Simulation summary

GeSi2C2Sn [P3m1]
functional: PET-OMAD-S (machine-learned potential)
mean atomic volume: 15 Å^3/atom

Mn2CoAu [P4/mmm]
functional: SevenNet-0 (machine-learned potential)
remark: not the ground state; doubtful: it relaxed to a cell whose proportions differ from the given one's by over 8%
mean atomic volume: 14 Å^3/atom

tungsten trioxide (WO$_3$) [No. 129]
functional: r²SCAN
mean atomic volume: 14 Å^3/atom
experiment: volume = 13.83 Å³/atom (diffraction)

Ga1 In2 O8 Sc1 Zn2 [No. 6]
functional: GGA-PBEsol
mean atomic volume: 12 Å^3/atom